Calculated properties

According to DFT-r2SCAN, a neutral missing In atom (VIn) (site 2 of 5) in Ga2In5Te5Se2 (space group No. 1) (42-atom cell) has an electronic density of states near the Fermi level (within about 0.4 eV) of 0.350 states/eV per atom.

At the DFT-PBEsol level, angelellite (Fe4As2O11) (remark: not the ground state; doubtful: the moment doesn't fit the electron count, so bands are partly filled on this k-mesh) shows an electronic density of states near the Fermi level (within about 0.4 eV) of 0.477 states/eV per atom, a spin polarization around the Fermi energy of -49.44 % and a largest local magnetic moment (spin contribution) of 3.785 μB. Measurements on it find an ordered moment of 3.34 μB (for Fe, neutron powder diffraction).